DFT results

[HSE06] LaCu4AsP2 (P4/nmm, #129), neutral As vacancy (VAs), supercell size: 32 atoms, reference: pure elements (remark: doubtful: it includes the strain energy of another functional's geometry): energy of formation = 1.99 eV
[HSE06+D3(BJ)] titanium trisulphide (P21/m, #11), Te substituting for S (TeS) (site 2 of 3), 1 out of 24: computed max. energy gap near E_F = 1.116 eV, computed gap between the highest occupied and lowest unoccupied levels = 1.116 eV [lab value: undoped TiS3 (P21/m): optical gap = 1.0 eV (rounded literature value)]
[r²SCAN] YCo2Zn (R3m), neutral Zn interstitial, 32-atom cell: electronic DOS in a window of about ±0.4 eV centered on the Fermi energy = 0.528 states/eV per atom, spin polarization near E_F = -8.29 %, net μ_spin per cell = 22.64 Bohr magnetons, highest spin moment of any atom = 1.773 Bohr magnetons
[HISS] InGaZnO4 (R3m), Ca substituting for Zn, 1 in 4: computed max. energy gap near E_F = 4.318 eV, computed gap between the highest occupied and lowest unoccupied levels = 4.318 eV [lab value: undoped InGaZnO4 (R-3m): band gap = 3.5 eV (single crystal)]
[HSE06] SrZn2InGa (I4mm, #107), (100) facet, 4.4 Å slab: vacuum work function = 3.41 eV
[mBJ] InGa2Al3As6 (Pmm2, #25): computed max. energy gap near E_F = 1.587 eV, computed gap between the highest occupied and lowest unoccupied levels = 1.587 eV
[GAM] MnPd10 (C2/m, #12), (001) facet, 11.8 Å slab: electronic DOS in a window of about ±0.2 eV centered on the Fermi energy = 1.339 states/eV per atom, spin polarization near E_F = -27.88 %, highest spin moment of any atom = 4.087 Bohr magnetons
[PET-OMat-S+D3(BJ) (machine-learned potential)] YClBr2 (C2/m, #12), sheet, 2 layers thick: cleaving energy = 0.16 J/m2
[rSCAN] Pb7SnSe3Te5 (P1, #1), Sb substituting for Pb (SbPb) (site 2 of 7), 1 out of 14 (remark: doubtful: it includes the strain energy of another functional's geometry): substitution energy = 1.68 eV
[HSE06] monoclinic zirconium(IV) molybdate (C2/c, #15), Ta substituting for Mo (TaMo), 1 out of 8 (remark: doubtful): computed max. energy gap near E_F = 2.834 eV
[HISS+SOC] LaAgO (P4/nmm), (100) surface, 12.0 Å film: computed bandgap = 0.00 eV
[PBEsol] Hf2Ti6C5 (Cm), V substituting for Hf (4-fold site), 1 in 4: electronic DOS in a window of about ±0.4 eV centered on the Fermi energy = 0.480 states/eV per atom
[r²SCAN] GdWO4Cl (C2/m, #12), Br substituting for Cl (BrCl), 1 out of 4: computed max. energy gap near E_F = 3.291 eV, computed gap between the highest occupied and lowest unoccupied levels = 3.291 eV
[r²SCAN] Ga2AlAs2Sb (Pm, #6), neutral As vacancy (VAs) (site 4 of 4), supercell size: 24 atoms, reference: pure elements: energy of formation = 3.75 eV
[PBEsol] CrMnRuSb (F-43m, #216), (110) facet, 4.3 Å slab: electronic DOS in a window of about ±0.2 eV centered on the Fermi energy = 0.994 states/eV per atom, highest spin moment of any atom = 3.752 Bohr magnetons
[PBEsol] KNa2Ga3Te6 (C2/m, #12): electronic DOS in a window of about ±0.4 eV centered on the Fermi energy = 0.349 states/eV per atom
[HSE06] CoPt5 (P-62m), (10-10) surface, 16.4 Å film: vacuum work function = 5.08 eV
[r²SCAN] Ge2C (I-4m2, #119): electronic DOS in a window of about ±0.2 eV centered on the Fermi energy = 0.027 states/eV per atom
[r²SCAN] CaRhNiSi2 (I-4m2, #119): electronic DOS in a window of about ±0.4 eV centered on the Fermi energy = 0.513 states/eV per atom
[PBEsol] Hägg carbide (Fe5C2), (001) facet, 4.9 Å slab: electronic DOS in a window of about ±0.2 eV centered on the Fermi energy = 0.856 states/eV per atom, spin polarization near E_F = -26.58 %, highest spin moment of any atom = 2.523 Bohr magnetons
[r²SCAN] Cs2TiClBr5 (I4mm, #107): cell volume per atom = 34.6 Å³ per atom
[HSE06] MgZn3Te4 (Amm2, #38), Cd substituting for Zn (CdZn) (site 1 of 2), 16.7% Cd-doped: cell length a = 4.436 angstrom, cell length b = 8.893 angstrom, unit-cell parameter c = 12.55 angstrom, average distance from the dopant site to its 4 nearest neighbors = 2.801 angstrom, per-atom volume change ΔV/V_0 = 2.541 %
[HSE06] Zr6Ga2Al (P-62m, #189), (10-10) facet, 13.0 Å slab: vacuum work function = 3.61 eV
[r²SCAN] InNiO3 (R3c, #161), Sn substituting for Ni (SnNi), 1 out of 8 (remark: doubtful: it includes the strain energy of another functional's geometry): substitution energy = -2.53 eV
[MVS] δ-Pd2Al3, Zr substituting for Al (ZrAl) (6-fold site), 5.56% Zr-doped: electronic DOS in a window of about ±0.4 eV centered on the Fermi energy = 0.276 states/eV per atom
[rev-vdW-DF2] SbVS4 (P2/m, #10): electronic DOS in a window of about ±0.2 eV centered on the Fermi energy = 0.397 states/eV per atom
[PBEsol] Fe4IrCoSi2 (P-4m2, #115), neutral Co-on-Ir antisite (CoIr), cell size N_atoms = 32: electronic DOS in a window of about ±0.4 eV centered on the Fermi energy = 0.595 states/eV per atom, spin polarization near E_F = -7.82 %, net μ_spin per cell = 38.73 Bohr magnetons, highest spin moment of any atom = 2.697 Bohr magnetons
[HISS] BaFeTeO6 (P312, #149), (11-20) facet, 10.2 Å slab: total magnetic moment per atom = 0.44 μB/atom
[r²SCAN] Sc4N2Se3 (C2/m, #12), As substituting for N (AsN), 1 out of 6: cell length a = 12.66 angstrom, cell length b = 3.693 angstrom, unit-cell parameter c = 9.522 angstrom, average distance from the dopant site to its 4 nearest neighbors = 2.564 angstrom, per-atom volume change ΔV/V_0 = 4.221 %
[PBEsol] Y3Ru2Zn (P4/mmm, #123): cell volume per atom = 20.0 Å³ per atom
[PBEsol] Cu4Zn2SnGeSe8 (C2, #5): heat of formation = -0.35 eV/atom
[PBEsol] Ti5Ru6Zn (Immm, #71): electronic DOS in a window of about ±0.4 eV centered on the Fermi energy = 0.523 states/eV per atom